Calculated properties

Formula	Space group	Theory	Bulk modulus B0 [GPa]	expt.
Hf2WPd	P4/mmm	HSE06	167	-
Al2TaAsO8	Cmmm	PBEsol	224	-
Co5Al3	Im-3m	MACE-MPA-0 (machine-learned potential)	181	-
ordered AlAs0.875Sb0.125	P-4m2	PBEsol	69	-
Sn2GePb7	R3m	MACE-MPA-0 (machine-learned potential)	29	-
scandium aluminate	Pm-3m	PBEsol	214	ScAlO3 (Pnma): bulk modulus = 218 GPa (isothermal equation of state from diffraction to 5.2 GPa)
PbSn4Te5	C2/m	PBEsol	46	-
Li2YBiTe4	P2/m	PET-OMat-S (machine-learned potential)	31	-
MoNi2Al	P4/mmm	PBEsol	215	-
Ni6SnPb	Cmmm	PET-OMat-S (machine-learned potential)	151	-
Eu2Fe4AsP3	Amm2	PET-OMat-S (machine-learned potential)	82	-
CaRuPb2O6	R-3	PBEsol	104	-
Sr2AuSb	Amm2	vdW-DF3-opt2	40	-
Ni3InSnSe2	R-3m	PBEsol	90	-
Ta2AuAl	I4/mmm	HSE06	190	-
Pb6SeSTe4	C2/m	GFN1-xTB (tight binding)	99	-